Computed values

1. Si: silicon with 1 C and 4 O added, structure 4957ea: r2SCAN meta-GGA energy from the start -0.66 eV
2. Hf2TcOs (space group Fm-3m): r2SCAN meta-GGA net moment 0.00 μB/atom
3. (110)-oriented GaAs covered with 2-plane Si, then H, then Au: r2SCAN electron barrier 0.771 eV
4. NdNiSb (space group P63mc): r2SCAN meta-GGA energy of formation -0.92 eV/atom
5. WSeBr (space group F-43m): HSE06 hybrid DFT computed least direct gap 1.83 eV
6. YMg2 Laves phase: r2SCAN meta-GGA volume 26.1 Å³/atom; vs experiment: volume = 25.47 Å³/atom (diffraction)
7. beta-Li3N: r2SCAN+rVV10 volume 8.4 Å³/atom; vs experiment: Li3N (P6/mmm): volume = 11.36 Å³/atom (diffraction)
8. SrAlSiN3 (space group Cc): r2SCAN meta-GGA net moment 0.00 μB/atom